HSE06 predicts that trigonal Ge₂Sc₂Se₅ (space group P3̄m1) (fixed Ge₂Ga₂Se₅ cell) has a calculated band-gap energy of 1.12 eV.

PBEsol predicts that tetragonal NaCs₃BrICl₂ (space group P4/mmm) has an E_form of -1.76 eV/atom.

PBEsol gives orthorhombic BaSrZr₂O₆ (space group Amm2) a cell volume per atom of 14.4 Å³/atom.

SevenNet-0+D3(BJ) (machine-learned potential) gives rhombohedral Al₂PAs (space group R3m) (+0.75% isotropic strain within the (112̄0) plane) a strain energy of 1.112 meV atom⁻¹ and an average in-plane normal stress (+ tensile, − compressive) of 1.114 GPa.

PBEsol gives hübnerite (MnWO₄) (FM spin arrangement) an E_form of -2.01 eV/atom. When MnWO4 (monoclinic, P2/c) is measured, the formation enthalpy is -1305 kJ/mol, or -2.254 eV/atom (298 K).

PBEsol gives tetragonal Na₂LaNdO₄ (space group I4̄m2) a magnetization M of 0.38 μB/atom.

HSE06@PBE gives tetragonal Cs₃HI₂ (space group P4/mmm) a calculated lowest direct bandgap of 3.929 eV.

PBE+U predicts that orthorhombic GdAuGe₃ (space group Cmmm) has a cell volume per atom of 21.7 Å³/atom.

rSCAN predicts that orthorhombic TaWC₂ (space group Pmm2) (under biaxial strain of +2% in the (001) plane, other dimensions fixed) has a DOS near EF (about ±0.2 eV) of 0.628 states/eV per atom and a Fermi-surface average of vF of 3.637 10⁵ m/s.

MACE-MPA-0+D3(BJ) (machine-learned potential) gives TiYAl2O6 (space group Imm2) a cell volume per atom of 9.7 Å³/atom.

HSE06@PBE gives cubic BAs (space group F4̄3m) (under biaxial strain of +1% in the (001) plane, other dimensions fixed) a calculated band-gap energy of 1.72 eV. When unstrained BAs (zincblende, F-43m) is measured, the band gap is 1.82 eV.

WC predicts that zinc-blende ZnSe (space group F-43m) (+2.4% biaxial strain in the (001) plane) has a cell volume per atom of 23.3 Å³/atom. When unstrained ZnSe (F-43m) is measured, the volume is 22.55 Å³/atom (diffraction).

r2SCAN+rVV10 predicts that Ba2SrCaTi4O12 (space group I4/mmm) has a cell volume per atom of 12.1 Å³/atom.

PBE predicts that hexagonal HfSiC₂ (space group P6₃mc) has an E_form of -0.05 eV/atom.

LDA gives hexagonal CaHI (space group P6₃/mmc) an orientationally averaged electronic relative permittivity εr,∞ of 5.198.

PBEsol gives orthorhombic PbCdSeTe (space group Amm2) an E_form of -0.33 eV/atom.